Simulation summary

Compound; Space group; Case; Functional; Remark; Result; experiment
La2InSn3Al4; Amm2; -; PBEsol; doubtful; density of states within about 0.2 eV of the Fermi level 0.548 states/eV per atom; -
CoNi3Si8; Pm-3m, No. 221; -1.5% uniaxial deformation along [110]; r2SCAN; -; resistivity at 300 K 7.5 μΩ cm; -
TiN; P63/mmc, No. 194; initial structure: wurtzite; SCAN; -; volume 11.1 Å³ per atom; TiN (Fm-3m): volume 9.51 Å³/atom (diffraction)
CsLiCdS2; I-4m2; -; PBEsol; without LO-TO splitting; top optical phonon 330 cm⁻¹; -